PBEsol run on NbV3O8 (niobium vanadium oxide) (Cm), no spin finished: volume = 11.4 A^3/atom
r2SCAN run on VNbCN (P3m1), +1.5% biaxial strain in the (0001) plane finished: volume = 10.1 A^3/atom
LDA run on L12 Mg3Sn finished: volume = 21.4 A^3/atom
r2SCAN run on B2 ScAl (Pm-3m) finished: volume = 19.1 A^3/atom
MACE-MPA-0 (machine-learned potential) run on FeNiGe2O6 (R-3) (remark: not the ground state) finished: volume = 11.4 A^3/atom
TPSS run on antifluorite Mg2Sn (Fm-3m) finished: volume = 26.0 A^3/atom [observed: volume 25.73 Å³/atom (diffraction)]
LDA run on WC-type MoP finished: volume = 13.9 A^3/atom [observed: volume 14.35 Å³/atom (diffraction)]
CHGNet 0.3.0 (machine-learned potential) run on TaNbO5 (tantalum niobium oxide) (P2/m), -1% biaxial strain in the (100) plane finished: volume = 18.0 A^3/atom
MACE-MPA-0 (machine-learned potential) run on Sc2InGa2N5 (scandium indium gallium nitride) (Immm), at 6 GPa finished: volume = 10.9 A^3/atom
PET-OMAD-S (machine-learned potential) run on InGaO3 (indium gallium oxide) (R3c) finished: volume = 11.1 A^3/atom [observed: InGaO3 (P63/mmc): volume 11.42 Å³/atom (diffraction)]
GFN1-xTB (tight binding) run on Ti5C2N3 (C2/m), +1.5% biaxial strain in the (001) plane finished: volume = 9.6 A^3/atom
PBEsol run on Ga3SbBi2 (P3m1) finished: volume = 30.6 A^3/atom